DFT results

compound  symmetry  case  experimental value  theory  remark  result
NbOBrI  C2  sheet, 1 layer  -  HSE06@PBE  -  theoretical minimum direct energy gap 1.897 eV
cubic Co  Fm3̄m, no. 225  -  saturation moment per atom 1.7 μB (close-packed cubic)  WC  -  magnetization M 1.60 Bohr magnetons per atom
orthorhombic NbMo  Cmmm, no. 65  (010) facet, film thickness 13.8 Å  -  PBE  -  average DOS within approximately ±0.2 eV of the Fermi level 0.829 states/eV per atom
orthorhombic NiGe  -  (010) facet, film thickness 6.8 Å  -  PBE  -  average DOS within approximately ±0.2 eV of the Fermi level 0.452 states/eV per atom
triclinic YScAl₂N₄  P1, no. 1  -  -  PBE  doubtful: it includes the strain energy of another functional's geometry  mixing enthalpy with respect to C2/m YSc₃N₄ and C2/m YAl₃N₄ 56.42 meV/atom
rhombohedral Al₂CS  R3m, no. 160  (112̄0) facet, film thickness 8.5 Å  -  PBEsol  -  E_surf 1.17 J m⁻²
tetragonal ZrGeO₄  P4/nbm, no. 125  bismuth on the germanium site (Bi_Ge), site fraction 1/4  -  PBEsol  -  energy of substitution 3.61 eV
CuPt-ordered In₀.₅Ga₀.₅Sb  -  (112̄0) facet, film thickness 6.8 Å  -  PBE  -  E_surf 0.39 J m⁻²
rock salt KCl  -  (001) facet, film thickness 9.4 Å  bulk KCl (Fm-3m): band gap 8.5 eV  PBE  -  theoretical band-gap energy 5.12 eV
chalcopyrite CuGaS₂  -  -  band gap 2.43 eV (chalcopyrite, direct)  HSEsol  -  theoretical band-gap energy 2.09 eV
trigonal ordered CuBr₀.₅I₀.₅  P3m1, no. 156  -  -  PBEsol  -  average volume per atom 24.0 Å³ per atom
tetragonal KNa₂BN₂  I4/mmm, no. 139  zinc on the sodium site (Zn_Na), site fraction 1/10  -  MACE-MPA-0 (machine-learned potential)  -  energy of substitution 1.11 eV
monoclinic TiSn₃S₄Te₃Se  Cm, no. 8  -  -  PBE+rVV10L  -  average DOS within approximately ±0.4 eV of the Fermi level 0.323 states/eV per atom
tetragonal ordered Sn₀.₁₂₅Ge₀.₁₂₅Si₀.₇₅  P4̄2m, no. 111  phosphorus on the germanium site (P_Ge), site fraction 1/4  -  LDA  -  energy of substitution 0.25 eV
CaF2  Pnma  -  CaF2 (Fm-3m): volume 13.58 Å³/atom (diffraction)  PET-MAD-S 1.6+D3(BJ) (machine-learned potential)  -  average volume per atom 12.1 Å³ per atom
LiAg  I41/amd  -  -  PBE  doubtful: the cell and its end members may not have kept one structure  mixing enthalpy (reference states: Li and Ag, both in space group P63/mmc) -225.8 meV/atom